Calculated properties

Q: What does PBEsol give for AgCu2Al [R3m]?
A: The density of states within about 0.2 eV of the Fermi energy is 0.271 states/eV per atom.

Task: estimate the PBE result for tetragonal Hf2ZrTiO8 [No. 115] (at 6 gigapascals).
Answer: atomic volume 10.7 A^3/atom

Task: estimate the RPBE result for CsCl-type ZrRu (at 10 gigapascals).
Answer: density of states within about 0.2 eV of the Fermi energy 0.297 states/eV per atom and mean Fermi speed 6.330 10⁵ m/s

Q: What does HSE06 give for orthorhombic CaCdSSe [No. 25]?
A: The calculated minimum direct energy gap is 2.738 eV.

Q: What does LAK give for TaWO4 [Cmmm] (at 5 GPa)?
A: The density of states within about 0.2 eV of the Fermi energy is 0.469 states/eV per atom.

Task: estimate the PBEsol result for tetragonal HfNbTi2O8 [No. 89] ((100) in-plane biaxial strain of -2.4%, no out-of-plane cell relaxation).
Answer: maximum atom-resolved spin moment 0.490 Bohr magnetons

Q: What does optB88-vdW give for cubic Sn [No. 221]?
A: The density of states within about 0.4 eV of the Fermi energy is 0.589 states/eV per atom.

Task: estimate the HSE06@PBE result for an ultrathin sheet of Bi2S3.
Answer: E_vac − E_CBM 5.17 eV

As measured, unstrained GaN (P63mc) has a volume of 11.52 Å³/atom (diffraction).
Q: What does PBEsol give for alpha-GaN ((0001) in-plane biaxial strain of +0.75%)?
A: The atomic volume is 11.5 A^3/atom.

Task: estimate the BLYP result for orthorhombic W2SO9 [No. 65] (at 1.5 gigapascals).
Answer: density of states within about 0.4 eV of the Fermi energy 0.253 states/eV per atom

Q: What does HSE06 give for YGa2InN4 [P2/m]?
A: The calculated minimum direct energy gap is 1.349 eV.

Q: What does PBE give for SnSi4C5 [P3m1] (at 1.5 GPa)?
A: The atomic volume is 11.5 A^3/atom.